Simulation summary

At the r2SCAN level, monoclinic PdPt₃Ge₄ (#6) (uniaxial [010] strain of -1%) shows an atomic volume of 16.3 Å^3/atom. According to PBE+D3, trigonal AlGa₂PAs₂ (#156) (remark: doubtful: it includes the strain energy of another functional's geometry) has a ΔEf of -0.42 eV atom⁻¹. At the PBE0 level, trigonal ScGe₂SbTe₅ (#156) shows a computed band gap of 1.29 eV. According to PBE, an atomically thin sheet of Nb₂InScS₄Se₄ (biaxial strain ε∥ = +4%) (remark: doubtful) has a valence band maximum below the vacuum level of 5.60 eV. At the PBE level, triclinic cesium strontium bromide (#1) (pressure: 1 GPa) shows an a-axis lattice constant of 5.921 angstrom, a b lattice parameter of 5.922 angstrom, a unit-cell edge length c of 5.922 angstrom, a D_calc of 3.681 g cm⁻³, an average nearest-neighbor distance of 3.192 angstrom and a shortest bond length from Sr to its first coordination sphere of 2.958 angstrom. At the vdW-DF level, anatase hafnium oxide (ε_biax = -0.5% in the (001) plane) shows a wavenumber of the lowest-lying optical phonon at the Brillouin zone centre (negative if imaginary) of 110.9 cm-1. According to r2SCAN, rhombohedral TiHfInCuO₆ (#146) (remark: doubtful) has an effective mass of electrons of 2.34 m_0. At the HSE06@PBE level, NaTlSb2Se4 (C2/m) (+2% uniaxial strain along [001], other dimensions held) shows a computed lowest direct band-gap energy E_dir of 1.002 eV. According to r2SCAN, HfSnS4 (Cmmm) (at 3 GPa) has a N(E) within ~0.2 eV of EF of 0.029 states/eV per atom. According to SevenNet-0 (machine-learned potential), triclinic GaInSc₂O₆ (#1) (P1 site ordering, fraction of unlike pairs = 57%) (remark: doubtful: the cells may differ in a second way, such as a distortion that only some of them made, so their differences needn't come from the stated change) has a total energy with respect to the Cm configuration with 29% unlike-atom pairs of -12.90 meV atom⁻¹. According to PET-OMat-S (machine-learned potential), an atomically thin sheet of BiSb₃Te₆ (biaxial strain ε∥ = +3%) has a ΔE vs. the undeformed cell of 11.74 meV atom⁻¹ and an average in-plane stress (tensile positive) of 1.768 N/m. At the PBEsol level, CdMnSSe (R3m) (-2% biaxial strain in the (0001) plane) shows an a-axis lattice constant of 3.702 angstrom, a unit-cell edge length c of 19.09 angstrom, a D_calc of 6.121 g cm⁻³, an average nearest-neighbor distance of 2.605 angstrom, a shortest bond length from S to its first coordination sphere of 2.540 angstrom and a longest S bond length in the first coordination shell of 2.706 angstrom. According to PBE, Cs4ClBr3 (Cmmm) (-1.5% biaxial strain in the (001) plane) has a ΔE vs. the undeformed cell of 1.916 meV atom⁻¹ and a direction-averaged in-plane stress σip (positive for tension) of -0.493 GPa. According to MACE-MPA-0 (machine-learned potential), orthorhombic NiTaSi₂ (#31) (remark: without LO-TO splitting) has a maximum zone-center phonon frequency (no LO-TO splitting) of 378 cm-1. According to PBEsol, hexagonal ordered W₀.₅Mo₀.₅N (#194) (uniaxial [11̄00] strain of +2%) has an a-axis lattice constant of 2.867 angstrom, a unit-cell edge length c of 11.37 angstrom, a D_calc of 12.80 g cm⁻³, an average nearest-neighbor distance of 2.158 angstrom, a shortest bond length from W to its first coordination sphere of 2.196 angstrom and a longest W bond length in the first coordination shell of 2.200 angstrom. According to PBE, ζ′-SnAu₅ (uniaxial [112̄0] strain of +1%) has an atomic volume of 18.9 Å^3/atom. Experiment gives unstrained SnAu5 (R32) a volume of 17.88 Å³/atom (diffraction). According to PBE, monoclinic Rh₂Ag₃LiO₆ (#12) (uniaxial [001] strain of +4.5%) has an a-axis lattice constant of 5.293 angstrom, a b lattice parameter of 9.052 angstrom, a unit-cell edge length c of 6.834 angstrom, a D_calc of 6.826 g cm⁻³, an average nearest-neighbor distance of 2.054 angstrom and a shortest bond length from Rh to its first coordination sphere of 2.002 angstrom. According to HSE06, ABW-type AlCsSiO₄ ([010], [001] shear strain component = +3.6%) has a computed lowest direct band-gap energy E_dir of 6.435 eV. According to SevenNet-l3i5 (machine-learned potential), hexagonal NiPdCo₂P₂ (#189) has a wavenumber of the lowest-lying optical phonon at the Brillouin zone centre (negative if imaginary) of -146.8 cm-1. According to PBEsol, rhombohedral gallium oxide (#160) (cell parameters taken from Al₂O₃) has a computed band gap of 3.07 eV. Experimentally, unstrained Ga2O3 (β, C2/m) has a band gap of 4.85 eV. According to PBE+U, Sr3Cr2MnO9 (P63/mmc) has an atomic volume of 12.0 Å^3/atom. At the HSE06@PBE level, monoclinic GeSi₁₁ (#5) shows a computed lowest direct band-gap energy E_dir of 1.227 eV. According to PET-OMAD-S (machine-learned potential), trigonal ZrSiC₂ (#156) has a wavenumber of the lowest-lying optical phonon at the Brillouin zone centre (negative if imaginary) of 16.97 cm-1. At the MACE-MPA-0 (machine-learned potential) level, rhombohedral Ga₄C (#166) (ε_biax = +0.5% in the (0001) plane) shows an atomic volume of 19.6 Å^3/atom. According to PBEsol, α-tungsten diphosphide (uniaxial [010] strain of +1.6%) has a N(E) within ~0.2 eV of EF of 0.288 states/eV per atom, a ΔE vs. the undeformed cell of 3.251 meV atom⁻¹ and a tension-positive uniaxial stress of 4.483 GPa. According to PBE, rhombohedral Sn₂GaCuO₆ (#146) (remark: doubtful) has a N(E) within ~0.2 eV of EF of 0.185 states/eV per atom. According to PBE, CoAg3 (P-6m2) (+1% biaxial strain in the (0001) plane) has a net magnetization of 0.45 μ_B/atom. According to MACE-MPA-0 (machine-learned potential), cubic AlCuCo (#216) (biaxially strained by +1.5% in the (111) plane, cell otherwise fixed) has a ΔE vs. the undeformed cell of 3.940 meV atom⁻¹ and a direction-averaged in-plane stress σip (positive for tension) of 2.872 GPa. According to RPBE, SrZrC4 (C2/m) has a total density of states (TDOS) at EF of 0.270 states/eV per atom. At the PBE level, cubic lead selenide (#225) (cell parameters taken from PbS) shows an average nearest-neighbor distance of 3.004 angstrom and an average nearest-neighbor distance at the 6-coordinate Se site of 3.004 angstrom. According to WC, Sr2PdO3 (Immm) (-1% uniaxial strain along [001]) has a wavenumber of the lowest-lying optical phonon at the Brillouin zone centre (negative if imaginary) of -119.3 cm-1. At the PBE level, monoclinic Ga₂EuS₂Se₂ (#6) shows a shortest bond length from Se to its first coordination sphere of 2.411 angstrom and a longest Se bond length in the first coordination shell of 2.483 angstrom.